Simulation summary

Compound; Symmetry; Case; experiment; Theory; Remark; Cell volume per atom [Å³/atom]
Na₂Mn₂AsSb; P4mm, #99; -; -; MACE-MPA-0 (machine-learned potential); "not the ground state; doubtful: it relaxed to a cell whose proportions differ from the given one's by over 8%"; 22.1
cubic perovskite barium zirconate; -; -; volume 14.73 Å³/atom (diffraction); GGA-PBE; -; 15.1
MgCdSn₂O₆; R3, #146; (0001) biaxial strain, ε = +0.5%; -; SevenNet-0+D3(BJ) (machine-learned potential); -; 12.4
Si2N2O; Cmc21; -2.4% biaxial strain in the (010) plane; unstrained Si2N2O (Cmc21): volume 11.70 Å³/atom (diffraction); GGA-PBEsol; -; 11.5
ordered SnS₁.₂₅Se₀.₇₅; P3m1, #156; (0001) biaxial strain, ε = -1.5%; -; PBE+D3(BJ); -; 23.3
cubic Laves phase ZrFe₂; -; -0.75% strain applied along the [110] axis; unstrained ZrFe2 (Fd-3m): volume 14.83 Å³/atom (diffraction); GGA-PBEsol; -; 13.9
Ga₂NAs; P3m1, #156; -; -; MACE-MPA-0 (machine-learned potential); -; 17.3
In₃PAs₂; Imm2, #44; -; -; GGA-PBEsol; -; 27.2
ZnHfP₂; R3m, #160; P = 2 GPa; -; PET-MAD-S 1.6 (machine-learned potential); -; 21.9
Na₂Li₂Se₃S; P3m1, #156; -; -; GGA-PBE; -; 22.2
Ga₂SiTe; P3m1, #156; (0001) biaxial strain, ε = +2%; -; PET-OMat-S+D3(BJ) (machine-learned potential); -; 26.4
Ru₂Rh₃Co₃; P3m1, #156; -; -; PET-OMat-S (machine-learned potential); -; 13.0